First-principles data

Measurements on undoped Ga0.5In0.5As (alloy, F-43m) find a band gap of 0.75 eV. At the HSE level, As_Ga[0] in InGaAs2 (#26) (calculated in a cell of 32 atoms) shows a calculated max. energy gap near E_F of 0.359 eV and a calculated ε(lowest unoccupied) − ε(highest occupied) of 0.359 eV.
At the HSE level, Cd_Zn[0] (site 3 of 5) in MgCdZn5O7 (#160) (calculated in a cell of 42 atoms) shows a calculated max. energy gap near E_F of 1.949 eV and a calculated ε(lowest unoccupied) − ε(highest occupied) of 1.949 eV.
Experimentally, undoped LiNb3O8 (P21/c) has a band gap of 3.76 eV (powder, diffuse reflectance). According to HSE, V_O[0] (site 4 of 8) in lithium triniobate (#1) (calculated in a cell of 36 atoms) has a calculated max. energy gap near E_F of 3.303 eV, a calculated ε(lowest unoccupied) − ε(highest occupied) of 0.534 eV, a total magnetization of the cell of 2 μ_B and a highest spin magnetic moment among all atomic sites of 0.396 μ_B.
At the DD-RSH-CAM level, InAl3P3Sb (#160) shows a calculated max. energy gap near E_F of 1.215 eV and a calculated ε(lowest unoccupied) − ε(highest occupied) of 1.215 eV.
As measured, undoped Zn2In2S5 (IIIa, R3m) has a band gap of 2.7 eV (300 K, direct, E perpendicular to c, absorption). At the r2SCAN+D4 level, Se_S (next to 1 Zn) in Zn2In2S5 (#160) (1-in-20 replacement) shows a calculated max. energy gap near E_F of 0.375 eV and a calculated ε(lowest unoccupied) − ε(highest occupied) of 0.375 eV.
At the r2SCAN+rVV10 level, S substituting for F (site 1 of 2) in MgMoF6 (C2/m) (1 in 24) shows a calculated max. energy gap near E_F of 1.360 eV and a calculated ε(lowest unoccupied) − ε(highest occupied) of 0.582 eV.
In the lab, Li2CoSnS4 (Pc) shows a band gap of 2.42 eV (monoclinic). According to r2SCAN+rVV10, wurtz-kesterite Li2CoSnS4 has a calculated max. energy gap near E_F of 1.441 eV and a calculated ε(lowest unoccupied) − ε(highest occupied) of 1.441 eV.
According to vdW-DF, V_Si[0] (site 4 of 5) in Si5C7 (#6) (calculated in a cell of 24 atoms) has a calculated max. energy gap near E_F of 1.117 eV and a calculated ε(lowest unoccupied) − ε(highest occupied) of 1.117 eV.
At the GGA-PBEsol level, stillwellite-type strontium borophosphate shows a calculated max. energy gap near E_F of 5.406 eV and a calculated ε(lowest unoccupied) − ε(highest occupied) of 5.406 eV.
At the GGA-PBEsol level, Pb substituting for Bi in LaBiAl2O6 (R3) (1 in 4) shows a calculated max. energy gap near E_F of 2.721 eV and a calculated ε(lowest unoccupied) − ε(highest occupied) of 0.049 eV.
According to HSE, V_F[0] (7-fold site) in Pb7F12Cl2 (#174) (calculated in a cell of 42 atoms) has a calculated max. energy gap near E_F of 3.108 eV, a calculated ε(lowest unoccupied) − ε(highest occupied) of 1.305 eV, a total magnetization of the cell of 1 μ_B and a highest spin magnetic moment among all atomic sites of 0.127 μ_B.
At the sX-LDA level, Sb_Se in strontium selenite (#62) (12.5% Sb doping) shows a calculated max. energy gap near E_F of 2.383 eV, a calculated ε(lowest unoccupied) − ε(highest occupied) of 1.350 eV, a total magnetization of the cell of 1 μ_B and a highest spin magnetic moment among all atomic sites of 0.334 μ_B.
At the MS-PBEl level, Ga_Cd in RuCd2C6N6 (#162) (1-in-6 replacement) shows a calculated max. energy gap near E_F of 1.901 eV and a calculated ε(lowest unoccupied) − ε(highest occupied) of 0.422 eV.
At the r2SCAN0 level, LuAlO3 (Imma) shows a calculated max. energy gap near E_F of 7.454 eV and a calculated ε(lowest unoccupied) − ε(highest occupied) of 7.454 eV.
According to HSE, Cs2NbSBr5 (#107) has a calculated max. energy gap near E_F of 2.407 eV and a calculated ε(lowest unoccupied) − ε(highest occupied) of 2.407 eV.
At the HSE level, V_Cs[0] in CsGdS2 (#166) (calculated in a cell of 28 atoms) shows a calculated max. energy gap near E_F of 2.879 eV, a calculated ε(lowest unoccupied) − ε(highest occupied) of 0.000 eV, a total magnetization of the cell of 48 μ_B and a highest spin magnetic moment among all atomic sites of 6.867 μ_B.
According to HSE, Pd_Se[0] in Ba2PdSe (#166) (calculated in a cell of 28 atoms) has a calculated max. energy gap near E_F of 1.094 eV and a calculated ε(lowest unoccupied) − ε(highest occupied) of 1.094 eV.
According to GGA-PBEsol, Zn_Mg[0] (site 1 of 3) in Mg5ZnO6 (#123) (calculated in a cell of 48 atoms) has a calculated max. energy gap near E_F of 2.664 eV and a calculated ε(lowest unoccupied) − ε(highest occupied) of 2.664 eV.
According to HSE, Na_Ca in CaGe3S4 (#6) (1-in-4 replacement) has a calculated max. energy gap near E_F of 0.932 eV and a calculated ε(lowest unoccupied) − ε(highest occupied) of 0.000 eV.
At the GGA-PBEsol level, ZrNb3O6 (#148) shows a calculated max. energy gap near E_F of 0.936 eV and a calculated ε(lowest unoccupied) − ε(highest occupied) of 0.936 eV.
According to r²SCAN, Br_Se in Cd6SeTe5 (#1) (1-in-4 replacement) has a calculated max. energy gap near E_F of 1.006 eV and a calculated ε(lowest unoccupied) − ε(highest occupied) of 0.000 eV.
When undoped TeO2 (α, P41212) is measured, the optical gap is 3.75 eV. At the DSH level, Mo substituting for Te in α-TeO2 (P41212) (25% Mo) shows a calculated max. energy gap near E_F of 2.792 eV, a calculated ε(lowest unoccupied) − ε(highest occupied) of 2.792 eV and a total magnetization of the cell of 2 μ_B.
According to r2SCAN+D3(BJ), monazite-type calcium selenate has a calculated max. energy gap near E_F of 4.585 eV and a calculated ε(lowest unoccupied) − ε(highest occupied) of 4.585 eV.
At the HSE level, In8Al15GeP24 (#146) shows a calculated max. energy gap near E_F of 1.519 eV, a calculated ε(lowest unoccupied) − ε(highest occupied) of 0.339 eV and a highest spin magnetic moment among all atomic sites of 0.147 μ_B.